Calculated properties

Compound & Space group & Case & experiment & Functional & High-frequency dielectric constant \\
\hline
alpha-Bi$_{2}$O$_{5}$Se & - & - & - & revPBE & 4.52 \\
La2MgTiO6 & P21/c & on the r2SCAN+D4 structure & - & r²SCAN & 4.81 \\
Ca4PrO(BO3)3 & Cm & - & - & LDA & 3.32 \\
tetragonal NiO$_{6}$Ta$_{2}$ & P4$_{2}$/mnm & - & - & RPBE & 6.38 \\
zinc-blende GaAs & F-43m & - & electronic permittivity 10.89 (300 K) & PBE+D3 & 14.0 \\
olivine-type LiMgO$_{4}$P & - & - & - & B3LYP & 2.51 \\
zabuyelite (CLi$_{2}$O$_{3}$) & - & - & - & r²SCAN+D3 & 2.36 \\
Ba(N3)2 & P21/m & - & - & HSE & 2.84 \\
Y3Ga5O12 & Ia-3d & - & electronic permittivity 3.72 (garnet) & r²SCAN & 3.84 \\
BaTe4O9 & C2/c & - & - & HSE & 3.76 \\
delafossite CuAlO2 & R-3m & - & electronic permittivity 5.1 (single crystal, in the basal plane, fit to refractive-index dispersion from interference fringes) & LDA & 5.69 \\
double perovskite InNbO$_{6}$Sr$_{2}$ & P2$_{1}$/c & - & - & B3LYP & 4.13 \\